DFT results

Calculations on HgB2C8N8 (P-3m1) (-3% biaxial strain in the (0001) plane) with r²SCAN+D3(BJ) yield a volume of 15.8 Å³ per atom.
Calculations on WPt3 (I4/mmm) (at 5 GPa) with DFT (PBEsol) yield a volume of 14.8 Å³ per atom.
Calculations on Zn2SeCl2 (P-3m1) with DFT-LDA yield a volume of 19.3 Å³ per atom.
Calculations on TlSbF4 (C2) with DFT (PBEsol) (remark: doubtful: it relaxed to a cell whose proportions differ from the given one's by over 8%) yield a volume of 19.5 Å³ per atom. In the lab, TlSbF4 (P21/c) shows a volume of 18.04 Å³/atom (diffraction).
With DFT (PBEsol), we obtain for Sn2Ge4SiC (Fmm2) (uniaxially strained by +1.6% along [001]) a volume of 21.9 Å³ per atom.
With DFT (PBEsol), we obtain for RbKZrF6 (P312) a volume of 21.0 Å³ per atom.
With AM05, we obtain for Al2ZnGeN4 (I-4) a volume of 10.9 Å³ per atom.
With SevenNet-l3i5 (machine-learned potential), we obtain for PtAu5 (Cmmm) (-2.4% biaxial strain in the (100) plane) a volume of 17.5 Å³ per atom.
With HSE06 hybrid DFT, we obtain for Cu3AsSe3S (R3m) a volume of 20.8 Å³ per atom.
With r2SCAN meta-GGA, we obtain for InAlBi2 (R3m) a volume of 35.4 Å³ per atom.
With SCAN+rVV10, we obtain for ZrTiS4 (P2/m) a volume of 21.1 Å³ per atom.
Calculations on TaAl2W6Ti3 (Imm2) with r2SCAN meta-GGA yield a volume of 16.0 Å³ per atom.
With r²SCAN+rVV10, we obtain for Ta2VSi2Ge (Cmmm) a volume of 15.0 Å³ per atom.
With DFT-LDA, we obtain for InBiSb2Se2Te4 (Pm) a volume of 29.2 Å³ per atom.
With r²SCAN+rVV10, we obtain for NaAgPtBr6 (P312) a volume of 28.5 Å³ per atom.
Calculations on SrInAgSe3 (Cmcm) with HSE12+SOC yield a volume of 24.9 Å³ per atom.